DFT results

Crystal; Symmetry; Case; Method; Remark; Result; experiment
ZrRuCoSi2; F222; -; HSE06; -; E_form -0.8 eV/atom; -
W3BC3; Imm2; on the lattice of V3BC3; r2SCAN; -; "average nearest-neighbor distance ⟨d_NN⟩ 1.861 Å; mean radius of the first coordination shell around the tungsten site 2.344 Å"; -
ZnTi2O4; Fd-3m; +2% biaxial strain in the (111) plane, other dimensions held; PET-MAD-S 1.6 (machine-learned potential); -; "elastic strain energy 10.59 meV per atom; direction-averaged in-plane stress σ_ip (positive for tension) 7.715 GPa"; -
SnCd2Sr3Ge; C2/m; -; GAM; -; density of states N(E) averaged over approximately E_F ± 0.4 eV 0.630 states/eV per atom; -
C7Si5; Pm; -; PET-MAD-S 1.6 (machine-learned potential); -; E_form 0.5 eV/atom; -
HgFeCd2Te4; Pmm2; +2.25% [010] uniaxial strain; PBEsol; -; calculated bandgap 0.0 eV; -
SnCdPb2S4; R-3m; -; HISS; -; calculated bandgap 0.9 eV; -
AuBSe2; I-42d; -; EV93; -; electron effective mass 0.11 m0; -
Co2SrBaO6; P4/mmm; initially P4/mmm; PBEsol; -; magnetic moment per atom 0.5 Bohr magnetons per atom; -
Ca2Sr2SiGe; Imma; (001)-plane biaxial strain: +3%; GLLB-SC; -; calculated E_g (direct) 1.755 eV; -
ordered HgSe0.75Te0.25; R3m; +2% biaxial strain parallel to (0001), zero out-of-plane strain; HSE06; -; calculated bandgap 0.0 eV; -
VTi4Se8; C2/m; -; PET-OMat-S (machine-learned potential); -; "G_VRH 38.71 GPa; VRH Young's modulus 93.33 GPa; Poisson's ratio (Voigt–Reuss–Hill average) 0.206; longitudinal sound velocity v_l (polycrystalline) 4.407 km s⁻¹; v_t (polycrystal) 2.683 km s⁻¹; Debye temperature from elastic wave velocities 321.0 K"; -
ScZrBi; I4/mmm; -; PBEsol; -; E_form -0.6 eV/atom; -
bcc Au; -; -; SCAN; -; "density of states N(E) averaged over approximately E_F ± 0.2 eV 0.272 states/eV per atom; ⟨v_F⟩ 14.55 10⁵ m/s"; -
Cu3As2O8; P-1; -0.75% [100] uniaxial strain; PET-OMat-S (machine-learned potential); not the ground state; cell volume per atom 13 Å³/atom; unstrained Cu3As2O8 (P21/c): volume = 11.37 Å³/atom (diffraction)
CuCo3; P-6m2; (0001)-plane biaxial strain: +1.6%; rSCAN; -; "density of states N(E) averaged over approximately E_F ± 0.2 eV 0.899 states/eV per atom; ⟨v_F⟩ 2.932 10⁵ m/s; spin polarization around the Fermi energy -70.05 %; highest spin magnetic moment among all atomic sites 1.803 μ_B"; -
stannite CdCu2SiTe4; -; -; HSE12s; -; "calculated E_g (direct) 1.424 eV; hole conductivity effective mass (directional harmonic mean) 0.242 m0"; -
ordered ZnSe0.2Te0.8; I-4; -; PET-MAD-S 1.6 (machine-learned potential); -; cell volume per atom 27 Å³/atom; -
NiCo4RhCu2; P4/mmm; at the lattice parameters of Ir2RhCo4Ni; r2SCAN; -; "density of states N(E) averaged over approximately E_F ± 0.2 eV 0.907 states/eV per atom; spin polarization around the Fermi energy -70.12 %; highest spin magnetic moment among all atomic sites 2.088 μ_B; local orbital moment on the most magnetic species 0.091 μ_B"; -
theta-Al2O3; C2/m; +1.2% [100] uniaxial strain; r2SCAN; -; electron effective mass 0.39 m0; -
cubic perovskite MoBaO3; -; -; HSE06; -; calculated bandgap 0.0 eV; -
C20H16Br2; P-1; (001)-plane biaxial strain: +1.5%; HISS; -; calculated bandgap 4.6 eV; -
CaAg2SiS4; Pmn2_1; +3% biaxial strain parallel to (001), zero out-of-plane strain; HSE06; -; "calculated E_g (direct) 3.110 eV; median energy of optical excitations 7.084 eV"; -
Zn4Mg2SSe5; Cm; -; HSE06; -; calculated E_g (direct) 2.803 eV; -